First-principles data

compound, space group, system, functional, remark, result, lab value
Mn13Si11N24, P-4, -, r²SCAN, -, heat of formation -1.0 eV/atom, -
VAu5BeSb3, Fmmm, -, r2SCAN+rVV10, -, "largest atomic magnetic moment 1.59 μB; net magnetization 0.00 T; abs(P(EF)) 0.00 %; lowest energy among non-FM spin configurations, referenced to FM -129 meV per magnetic atom", -
Ba2Sr2BeO5, Pmc21, -, r²SCAN, -, calculated band gap Eg 3.2 eV, -
SrLa2GeO6, P21/c, no spin, r2SCAN+U, -, cell volume per atom 14 A^3/atom, -
V4CoGa3, P-4m2, -, r²SCAN, -, cell volume per atom 14 A^3/atom, -
ZrNbFe2Co2AlSn, P-4m2, "double counting: fixed, bands: r2scan, kelvin: 600", r2SCAN+DMFT at 600 K with a fixed double counting, -, "proportion of states on the magnetic ions at the poorer edge of the DMFT band gap, defined as 0 if the gap is absent or set by a broad band 0.00 %", -
OsSbTe, P21, -, r2SCAN+rVV10, -, bulk elastic modulus 135 GPa, -
BiNi2AlO6, R3, -, r2SCAN+U+rVV10, -, cell volume per atom 10 A^3/atom, -
Sr2AlSbO5, Pca21, -, r²SCAN, -, cell volume per atom 16 A^3/atom, -
ZnSnSe2, Pm, -, r2SCAN+rVV10, -, cell volume per atom 25 A^3/atom, -
SnGeS3, P21/m, -, r2SCAN+rVV10, -, cell volume per atom 24 A^3/atom, SnGeS3 (P21/c): volume 24.47 Å³/atom (diffraction)
Co2RuSb4, I4/mmm, -, r2SCAN+rVV10, the magnetic order is undecided, "largest atomic magnetic moment 0.76 μB; net magnetization 0.05 T; abs(P(EF)) 6 %; lowest energy among non-FM spin configurations, referenced to FM 2 meV per magnetic atom", -